Computed values

Compound	Space group	Method	ΔH_f [eV per atom]	measured
ordered Hf0.5Zr0.5Ni	Pmc2_1	r2SCAN	-0.46	-
FeBaSi3O9	Cc	r²SCAN+U	-2.78	-
SiC	Cmc21	r2SCAN	-0.16	SiC (3C, F-43m): formation enthalpy -62.7 kJ/mol (298 K)
Al6Mn	Cmcm	r2SCAN	-0.12	formation enthalpy -86.65 kJ/mol
Al2WC3	Cmc2_1	r2SCAN	0.06	-
Sr3Al2Mo3O6N6	Ia-3	r2SCAN	-1.84	-
trititanium aluminide (Ti3Al)	P6_3/mmc	PBEsol	-0.28	formation enthalpy -0.26222 eV/atom (from fcc Al and alpha-Ti)
orthorhombic barium disilicate	-	r²SCAN+rVV10	-3.21	formation enthalpy -3.174 eV/atom (298 K)